DFT results

Within a Pourbaix diagram (r2SCAN, with tabulated energies of ions and oxides), FeNiP in #11 (pH: 0) is found to have a driving force to decompose in water at pH 0 and 0 V of 1.06 eV per atom, a share of its atoms other than O and H that dissolve or leave as gas at pH 0 and 0 V of 100 % and a volume of the solids with oxygen that it turns into at pH 0 and 0 V, over its own of 0.0.